{"formula": "K3CoF6", "sg": "Fm-3m", "case": "+1.5% biaxial strain in the (001) plane", "xc": "GGA-PBEsol", "magnetic moment [μB per atom]": 0.40}
{"formula": "monoclinic gallia", "case": "strained +1.12% in shear between [001] and [010]", "xc": "GGA-PBEsol", "energy relative to the unstrained cell [meV/atom]": 0.188, "shear stress [GPa]": 0.510}
{"formula": "Co4MnP4W3", "sg": "Pm", "case": "(010) plane strained biaxially by -0.8%", "xc": "GGA-PBEsol", "volume [Å³ per atom]": 11.5}
{"formula": "aluminum orthophosphate (AlPO4)", "sg": "I-4", "case": "(001) biaxial strain, ε_∥ = -2.25%, ε_⊥ = 0", "xc": "LDA", "lowest optical phonon at the zone centre (negative if imaginary) [cm⁻¹]": 151.4}
{"formula": "spinel cadmium selenochromite", "xc": "GGA-PBEsol", "magnetic moment [μB per atom]": 0.86, "experiment": "saturation moment per atom = 0.86 μB (spinel, 4.2 K)"}
{"formula": "GeO8Si3", "sg": "C2/m", "case": "(100) plane strained biaxially by +3%", "xc": "PBE0@PBE", "calculated smallest direct gap [eV]": 5.669}
{"formula": "MgSe4SnZn", "sg": "I-4", "xc": "GGA-PBEsol", "lattice constant a [Å]": 5.772, "lattice constant c [Å]": 11.11, "density [g/cm³]": 4.702, "mean distance to the nearest neighbour [Å]": 2.484, "shortest distance from Sn to its first shell of neighbours [Å]": 2.556, "longest distance from Sn to its first shell of neighbours [Å]": 2.556}
{"formula": "C2Cs2Pd", "sg": "P-3m1", "xc": "HSE06@PBE", "calculated band gap [eV]": 2.64}
{"formula": "InNi2O6Sb", "sg": "R3", "case": "(0001) plane strained biaxially by -2%", "xc": "GGA-PBEsol", "strain normal to the (0001) plane [%]": 2.337}
{"formula": "NbW3S8", "sg": "Pmm2", "xc": "r2SCAN+D3(BJ)", "density of states within about 0.4 eV of the Fermi level [states/eV per atom]": 0.212}
{"formula": "wurtzite aluminium nitride", "sg": "P6_3mc", "xc": "CHGNet 0.3.0 (machine-learned potential)", "volume [Å³ per atom]": 10.6, "experiment": "volume = 10.43 Å³/atom (diffraction)"}
{"formula": "Fe3NiPdPt", "sg": "P4mm", "xc": "GGA-PBE", "remark": "not the ground state", "density of states within about 0.2 eV of the Fermi level [states/eV per atom]": 1.010, "spin polarisation near the Fermi level [%]": -70.21, "largest spin moment on one atom [μB]": 2.988}
{"formula": "Al2Ga2N5Sc", "sg": "R3m", "xc": "GGA-PBEsol", "hole mass (harmonic mean over directions) [m_e]": 0.698}
{"formula": "TaWS3Se", "sg": "P3m1", "xc": "r2SCAN+D3(BJ)", "density of states within about 0.2 eV of the Fermi level [states/eV per atom]": 0.409}
{"formula": "GaInTe2", "sg": "I222", "case": "+2.25% uniaxial deformation along [100], cell otherwise fixed", "xc": "GGA-PBE", "mean distance to the nearest neighbour [Å]": 2.920, "shortest distance from Ga to its first shell of neighbours [Å]": 2.696, "longest distance from Ga to its first shell of neighbours [Å]": 3.664}
{"formula": "zirconium oxide (ZrO2)", "sg": "Fm-3m", "xc": "LDA", "volume [Å³ per atom]": 10.5, "experiment": "volume = 11.34 Å³/atom (diffraction)"}
{"formula": "RbAlPBr", "sg": "Cc", "case": "+1.5% biaxial strain in the (100) plane, other dimensions held", "xc": "HSE", "calculated band gap [eV]": 2.83}
{"formula": "BInP2", "sg": "P-4m2", "xc": "GGA-PBE", "volume [Å³ per atom]": 18.1}
{"formula": "NiPt", "sg": "Pm-3m", "case": "at the lattice parameters of NiAl", "xc": "PET-OMat-S (machine-learned potential)", "elastic constant C11 [GPa]": 281.9, "elastic constant C12 [GPa]": 370.9, "elastic constant C44 [GPa]": 204.6}
{"formula": "Hg2STe2Zn", "sg": "P3m1", "xc": "MACE-MPA-0 (machine-learned potential)", "lowest optical phonon at the zone centre (negative if imaginary) [cm⁻¹]": 21.09}
{"formula": "BaCaTi2O6", "sg": "Imm2", "case": "-2% biaxial strain in the (001) plane", "xc": "MACE-MPA-0+D3(BJ) (machine-learned potential)", "energy relative to the unstrained cell [meV/atom]": 11.40, "mean in-plane stress, positive in tension [GPa]": -7.688}
{"formula": "InN4Sc3", "sg": "P-43m", "case": "(111) plane strained biaxially by -0.5%", "xc": "GGA-PBE", "electron effective mass [electron masses]": 0.32}
{"formula": "Co10Fe3Pt", "sg": "P3m1", "xc": "GGA-PBEsol", "magnetic moment [μB per atom]": 1.66}
{"formula": "trigonal elemental selenium", "sg": "P3_121", "xc": "GGA-PBE", "shear modulus (Hill average) [GPa]": 6.50, "Young's modulus (Hill average) [GPa]": 15.91, "elastic constant C11 [GPa]": 7.72, "elastic constant C12 [GPa]": 2.53, "elastic constant C13 [GPa]": 9.39, "experiment": "shear modulus = 6.6 GPa (trigonal gray, polycrystal), Young's modulus = 24 GPa, C11 = 19.8 GPa (at room temperature, on a single crystal), C12 = 7.1 GPa (hexagonal, single crystal, 300 K), C13 = 26.2 GPa (hexagonal, single crystal, 300 K)"}